{"compound": "orthorhombic perovskite NaOsO3", "measured": "ordered moment = 1 μB (perovskite, for Os)", "method": "B3LYP", "spin moment of Os [μB]": 1.21}
{"compound": "YAG (Y3Al5O12)", "space_group": "Ia-3d", "measured": "shear modulus = 114 GPa (single crystal, 295 K, from measured single-crystal elastic constants), Young's modulus = 282 GPa, Poisson's ratio = 0.25 (garnet, single crystal, laser rod material), C11 = 334 GPa (295 K), C12 = 110.7 GPa (ultrasonic velocities)", "method": "revTPSS", "isotropic shear modulus [GPa]": 106, "isotropic Young's modulus [GPa]": 265, "isotropic Poisson's ratio": 0.253, "elastic constant C11 [GPa]": 319, "elastic constant C12 [GPa]": 109, "elastic constant C13 [GPa]": 109}